AuCuSbBi in P3m1 was studied in DFT-r2SCAN, where its volume equals 22 Å³/atom. A sheet of GeSb2Te4 was studied in PBE0@PBE (remark: doubtful), where its valence band maximum below the vacuum level equals 5.1 eV. HfZrFeAl in F-43m was studied in PET-OMat-S (machine-learned potential), where its volume equals 17 Å³/atom. Within DFT-PBE, ordered Sn0.5GeSi1.5N4 in Pm (+2.4% biaxial strain parallel to (010), zero out-of-plane strain) is found to have an average distance from each atom to its closest neighbor of 1.815 Å, a min. Sn–1NN distance of 1.992 Å and a longest Sn bond length in the first coordination shell of 2.056 Å. Within DFT-r2SCAN, a freestanding sheet of ordered Mo0.5W0.5S1.5Se0.5 is found to have a computed band gap of 1.8 eV. MgFe6Ga6 in P6/mmm was studied in DFT-PBEsol, where its volume equals 13 Å³/atom. Within DFT-PBEsol, cristobalite-type BAsO4 in I-4 (biaxial ε∥ = +1.5%, (001) plane) is found to have a total energy per atom referenced to zero strain of 0.892 meV/atom and a mean in-plane stress σ∥ (positive = tensile) of 0.974 GPa. Within DFT-r2SCAN, ZrRuSi in P-62m (at 3 gigapascals) is found to have a density of states N(E) averaged over approximately EF ± 0.2 eV of 0.400 states/eV per atom. Within DFT (LDA), ordered Sn0.5Ge0.5O in P4/nmm (remark: doubtful: it includes the strain energy of another functional's geometry) is found to have a formation enthalpy of -1.4 eV per atom. In the lab, BAs (F-43m) shows a volume of 13.63 Å³/atom (diffraction). BAs in P6_3/mmc was studied in r2SCAN+rVV10, where its volume equals 18 Å³/atom. Within DFT-PBE, ordered Ga0.5In0.5As0.5Sb0.5 in Pmm2 (+2% axial strain in the [010] direction) is found to have a longest Ga bond length in the first coordination shell of 2.699 Å and an average Poisson strain of -0.492 %. Within AM05, HgSiN2 in P3m1 (remark: doubtful) is found to have a density of states N(E) averaged over approximately EF ± 0.2 eV of 0.088 states/eV per atom. Within DFT (LDA), PtSO in R3m (fixed NiSO cell) is found to have a computed lowest direct bandgap of 0.665 eV. Within mBJ, ordered Sn0.3125Ge0.0625Si0.625 in P2 is found to have a conduction-band effective mass of 0.27 m0. ordered Sr0.5Ca0.5TiO3 in I-42m (biaxial ε∥ = -3%, (001) plane) was studied in DFT-PBE, where its hole effective mass (harmonic mean over directions) equals 0.959 m0, its total energy per atom referenced to zero strain equals 21.72 meV/atom and its mean in-plane stress σ∥ (positive = tensile) equals -9.736 GPa. Within DFT-r2SCAN, Ti4Co7Ge6 in Im-3m (at 4.5 gigapascals) is found to have a volume of 13 Å³/atom. Rb4ZrSe4 in P-43m was studied in MACE-MPA-0 (machine-learned potential), where its min. optical phonon freq. at Γ (imag. as negative) equals 32.16 cm⁻¹. A freestanding sheet of GeSSe (fixed SnSSe cell) was studied in HSE06@PBE (remark: doubtful), where its conduction band minimum below the vacuum level equals 6.0 eV. Within MACE-MPA-0 (machine-learned potential), ordered NaTa0.5Nb0.5O3 in R3 is found to have a c44 of 47.30 GPa, a Poisson's ratio (Voigt–Reuss–Hill average) of 0.278, an aggregate compressional wave velocity VP of 5.802 km s⁻¹, a vt (polycrystal) of 3.216 km s⁻¹ and an elastic-constant Debye temperature TD of 460.8 K. SnPbSi in P3m1 was studied in PET-MAD-S 1.6 (machine-learned potential) (remark: doubtful: it relaxed to a cell whose proportions differ from the given one's by over 8%), where its bulk modulus K equals 45 GPa. Within DFT-PBEsol, rock-salt SrTe in Fm-3m is found to have a volume of 36 Å³/atom. A freestanding sheet of ordered Sb2Se1.5Te1.5 was studied in DFT-PBE, where its conduction-band effective mass equals 0.11 m0. Experiment gives ZnS (F-43m) a = 5.42 Å (β) and a density of 4.088 g/cm³ (cubic, single crystal, 298 K). Within DFT-PBEsol, zinc-blende ZnS in F-43m is found to have a lattice parameter a of 5.361 Å, a mass density of 4.201 g/cm^3 and an average distance from each atom to its closest neighbor of 2.321 Å. Within rev-vdW-DF2, ordered Mg0.5Zn0.5S0.5Se0.5 in R3m is found to have a computed lowest direct bandgap of 1.534 eV.